wolframite-type scandium tantalate (P2/c, #13) by HSE06 => calculated smallest direct band-gap energy E_g,dir 5.81 eV, calculated electronic band gap E_g with SOC included 5.80 eV
Sr₂AtBrF₂ (P4mm, #99) by HSE06 => calculated smallest direct band-gap energy E_g,dir 4.67 eV
SiCH₂Br₂ (C222₁, #20) by HSE06 => calculated smallest direct band-gap energy E_g,dir 5.79 eV
KGeAs (P3m1, #156) by HSE06 => calculated smallest direct band-gap energy E_g,dir 0.80 eV
calcium metavanadate (CaV₂O₆) (C2/m, #12) by HSE06 => calculated smallest direct band-gap energy E_g,dir 4.44 eV
Ca₂TiSiO₆ (Fm3̄m, #225) by HSE06 => calculated smallest direct band-gap energy E_g,dir 4.10 eV
Li2Al2Si3O10 (P3121) by HSE06 => calculated smallest direct band-gap energy E_g,dir 6.76 eV
MoTe2 (P63/mmc) by HSE06+D3 => calculated smallest direct band-gap energy E_g,dir 1.34 eV, calculated electronic band gap E_g with SOC included 0.85 eV, crystal density 8.49 g cm⁻³, energy above the convex hull of competing phases -120 meV/atom [measured: smallest direct gap = 1.03 eV (room-temperature photoluminescence), band gap = 0.86 eV (2H, 300 K, near-infrared transmission in diamond anvil cell), density = 7780 kg/m³, or 7.78 g/cm³]
Hg₂Te₃O₈ (C2/c, #15) by HSE06 => calculated smallest direct band-gap energy E_g,dir 4.09 eV, calculated electronic band gap E_g with SOC included 3.94 eV, crystal density 6.25 g cm⁻³, energy above the convex hull of competing phases 23 meV/atom
Fr₂SnBi₂ (Ibam, #72) by HSE06 => calculated smallest direct band-gap energy E_g,dir 0.92 eV
MoAsTe (P6₃/mmc, #194) by HSE06 => calculated smallest direct band-gap energy E_g,dir 1.11 eV
Li₃(CN₂)(OCN) (R3m, #160) by HSE06 => calculated smallest direct band-gap energy E_g,dir 4.21 eV, crystal density 1.61 g cm⁻³
tsumoite (bismuth monotelluride) by r2SCAN => calculated smallest direct band-gap energy E_g,dir 0.17 eV
CaCl₂F₈ (P4/mcc, #124) by HSE06 => calculated smallest direct band-gap energy E_g,dir 5.44 eV
LiZnI₇ (P1, #1) by r2SCAN => calculated smallest direct band-gap energy E_g,dir 1.50 eV
TeO3 (R-3c) by HSE06 => calculated smallest direct band-gap energy E_g,dir 3.01 eV, calculated electronic band gap E_g with SOC included 3.01 eV, crystal density 6.32 g cm⁻³, energy above the convex hull of competing phases -15 meV/atom [measured: band gap = 3.1 eV (reanalysis of a published diffuse reflectance spectrum), density = 5.1 g/cm³]